GGA-PBEsol run on rock-salt NaBr (Fm-3m, No. 225) finished: volume = 26.1 Å³ per atom [measured: volume 26.64 Å³/atom (diffraction)]
GGA-PBE run on Ir₂NiAgAl₈ (C222, No. 21) finished: volume = 15.9 Å³ per atom
PET-OMat-S (machine-learned potential) run on SrAsFeMnO₆ (R3, No. 146) (remark: not the ground state) finished: volume = 12.3 Å³ per atom
r²SCAN run on Ti3GeO8 (P4/mmm) finished: volume = 9.1 Å³ per atom
PET-OMat-S (machine-learned potential) run on Ga₂O₃ (P-3m1, No. 164) finished: volume = 11.3 Å³ per atom [measured: Ga2O3 (C2/m): volume 10.44 Å³/atom (273 K, diffraction)]
MACE-MPA-0 (machine-learned potential) run on CrNbO₄ (Cmmm, No. 65) finished: volume = 11.3 Å³ per atom
PET-OMat-S (machine-learned potential) run on ordered PbSi₀.₂₅Ge₀.₇₅ (Pm, No. 6) finished: volume = 32.3 Å³ per atom
rigid-ion Morse (force field) run on SrAl₂TiO₆ (R32, No. 155) finished: volume = 10.6 Å³ per atom
r²SCAN+D3(BJ) run on Cd₃S₂Se (Imm2, No. 44) finished: volume = 26.1 Å³ per atom
DFT-LDA run on hexagonal BN, uniaxial strain ε = +3% along [11-20] finished: volume = 8.7 Å³ per atom [measured: unstrained BN (P63/mmc): volume 9.04 Å³/atom (diffraction)]
rigid-ion Morse (force field) run on ordered Mg₀.₇₅Zn₀.₂₅O (P4/mmm, No. 123), uniaxial strain ε = -1.5% along [001] finished: volume = 9.3 Å³ per atom
PBE+D3(BJ) run on Se (P3₁21, No. 152), under biaxial strain of -1% in the (0001) plane finished: volume = 24.1 Å³ per atom [measured: unstrained Se (P3121): volume 27.26 Å³/atom (diffraction)]
GGA-PBEsol run on WSnO₄ (Pnna, No. 52) finished: volume = 13.6 Å³ per atom [measured: volume 13.65 Å³/atom (diffraction)]
MACE-MPA-0 (machine-learned potential) run on L10 AuCu (P4/mmm, No. 123) finished: volume = 15.1 Å³ per atom [measured: volume 14.39 Å³/atom (diffraction)]
GGA-PBE run on In2GaAlSb4 (P1) finished: volume = 33.2 Å³ per atom
SevenNet-l3i5 (machine-learned potential) run on Ga4PAsSb2 (P1), Cm order with 46% unlike pairs finished: volume = 25.6 Å³ per atom
GGA-PBE run on Mg₂SnSe₃ (P-3m1, No. 164) finished: volume = 23.4 Å³ per atom
GGA-PBEsol run on PbSi₃ (P-4m2, No. 115) finished: volume = 24.1 Å³ per atom
GGA-PBEsol run on In2GaP2As (P3m1) finished: volume = 24.5 Å³ per atom
GGA-PBE run on CsSn2Cl5 (I4/mcm), +1% biaxial strain in the (001) plane finished: volume = 33.3 Å³ per atom [measured: unstrained CsSn2Cl5 (I4/mcm): volume 30.91 Å³/atom (diffraction)]
GGA-PBEsol run on ordered Cd₀.₂₅Zn₀.₇₅Te (P3m1, No. 156), under biaxial strain of -2.4% in the (0001) plane finished: volume = 28.5 Å³ per atom
MACE-MPA-0 (machine-learned potential) run on ordered Ba₀.₅Sr₀.₅NbO₃ (P4/mmm, No. 123), under biaxial strain of -2.25% in the (001) plane finished: volume = 13.5 Å³ per atom
PET-OMAD-S (machine-learned potential) run on Zr₂CSi (R-3m, No. 166) finished: volume = 15.8 Å³ per atom
GFN1-xTB (tight binding) run on NbW3Se8 (Imm2), +2% biaxial strain in the (010) plane finished: volume = 19.1 Å³ per atom